Simulation summary

FePd (space group R-3m) (opposite spins on successive (11-20) layers) was studied in r²SCAN, where its magnetic moment equals 0.0 μB/atom. Experiment gives Fe0.5Pd0.5 (alloy, Fm-3m) a saturation moment per atom of 1.586 μB. Within r2SCAN+rVV10, FeMn (space group Pm-3m) is found to have a magnetic moment of 1.5 μB/atom. Li3CrS4 (space group P-43m) was studied in HSEsol, where its magnetic moment equals 0.1 μB/atom. HfTiFe2H2 (space group Amm2) was studied in PBE+rVV10L, where its magnetic moment equals 0.1 μB/atom. Fe2CoPdNi4 (space group Pmmm) (-0.75% [010] uniaxial strain) was studied in PBEsol, where its magnetic moment equals 1.3 μB/atom. Ru3Ir2Co (space group P-3m1) was studied in PW91, where its magnetic moment equals 0.2 μB/atom. Within PBE, MnFe2Ni9 (space group P4/mmm) (biaxial ε∥ = +3%, (110) plane) is found to have a magnetic moment of 1.2 μB/atom. Fe5Co4Ni (space group P4/mmm) was studied in LDA, where its magnetic moment equals 2.0 μB/atom. When Fe5Co4Ni (alloy, Im-3m) is measured, the saturation moment per atom is 2.126 μB (300 K, VSM saturation at room temperature). Within LDA, tolbachite (CuCl2) (space group C2/m) is found to have a magnetic moment of 0.0 μB/atom. Within PBEsol, Ba2MnVO6 (space group Pmm2) (biaxial ε∥ = +3%, (001) plane) is found to have a magnetic moment of 0.4 μB/atom. Mn2AgAl (space group P4/mmm) (opposite spins on successive (100) layers) was studied in PBEsol, where its magnetic moment equals 0.0 μB/atom. FeCoPdNi (space group Pmmm) was studied in LAK, where its magnetic moment equals 1.5 μB/atom. As measured, FeCoPdNi (alloy, Fm-3m) has a saturation moment per atom of 1.453 μB (50 K, isothermal magnetization). Within PBE+U, ScV2F11 (space group I4/mcm) is found to have a magnetic moment of 0.1 μB/atom. LuRhCo (space group Imma) (biaxial ε∥ = +3%, (001) plane) was studied in r²SCAN, where its magnetic moment equals 0.6 μB/atom. Within WC, MnCoB2 (space group Pmn2_1) (+2.4% [001] uniaxial strain) is found to have a magnetic moment of 0.5 μB/atom. Experimentally, unstrained Co0.5Mn0.5B (alloy, Pnma) has a saturation moment per atom of 0.4245 μB (VSM). NiAl (space group P-6m2) (using the AgAl cell parameters) was studied in r²SCAN, where its magnetic moment equals 0.0 μB/atom. B2 HgMn (-0.5% [001] uniaxial strain) was studied in PBEsol, where its magnetic moment equals 0.0 μB/atom. C15 Be2Ti (9 GPa) was studied in RPBE, where its magnetic moment equals 0.4 μB/atom. Within PBEsol, MnSnO3 (space group R3c) (biaxial ε∥ = -3%, (0001) plane) is found to have a magnetic moment of 0.0 μB/atom. Hf2ZrVTe8 (space group P-3m1) was studied in PBE+D3(BJ), where its magnetic moment equals 0.1 μB/atom. Within WC, L12 Ni3Fe (space group Pm-3m) is found to have a magnetic moment of 1.2 μB/atom. Experimentally, it has a saturation moment per atom of 1.183 μB (magnetic induction). spinel CuCr2Se4 (+0.8% [001] uniaxial strain) was studied in PBE, where its magnetic moment equals 0.7 μB/atom. In experiments on unstrained CuCr2Se4 (normal spinel, Fd-3m), the saturation moment per atom is 0.706 μB. Within SCAN, Sr2RuTaO6 (space group P4/mmm) (biaxial ε∥ = +1.6%, (001) plane) is found to have a magnetic moment of 0.1 μB/atom. W2Mn3Si (space group P6_3/mmc) (-3.6% [0001] uniaxial strain) was studied in AM05, where its magnetic moment equals 0.6 μB/atom.